DFT results

At the vdW-DF3-opt1 level, tetragonal B3N2P (I-4m2) (at 3 GPa) shows a V/N of 7.6 A^3/atom.

At the DFT (r2SCAN) level, trigonal BaLaCu2Bi2 (P-3m1) shows a V/N of 28.5 A^3/atom.

According to DFT (r2SCAN), orthorhombic SrRh2GeAs (Fmm2) has a V/N of 19.2 A^3/atom.

As measured, InAs (F-43m) has a volume of 27.79 Å³/atom (diffraction). At the r2SCAN+D4 level, wurtzite InAs (P63mc) shows a V/N of 28.2 A^3/atom.

According to PBEsol+D3(BJ), Rb4HgP2 (R-3m) has a V/N of 36.1 A^3/atom.

At the AM05 level, Pb4Sn2S2Te3Se (C2) shows a V/N of 29.5 A^3/atom.

At the DFT (r2SCAN) level, monoclinic CsHS (P21/m) shows a V/N of 31.1 A^3/atom.

According to HISS, Ni4Ag (R-3m) (remark: doubtful) has a V/N of 13.0 A^3/atom.

At the DFT-PBEsol level, orthorhombic Hf3CO2 (Immm) shows a V/N of 11.8 A^3/atom.

According to PBEsol+D3(BJ), tetragonal O (P42/mnm) (remark: doubtful: it relaxed to a cell whose proportions differ from the given one's by over 8%) has a V/N of 19.7 A^3/atom.

Experimentally, CsCuO (Cmcm) has a volume of 25.60 Å³/atom (diffraction). At the MACE-MPA-0 (machine-learned potential) level, orthorhombic CsCuO (Cmcm) shows a V/N of 26.4 A^3/atom.

According to DFT-PBEsol, tetragonal AgAl3As2Se2 (P-4m2) has a V/N of 23.6 A^3/atom.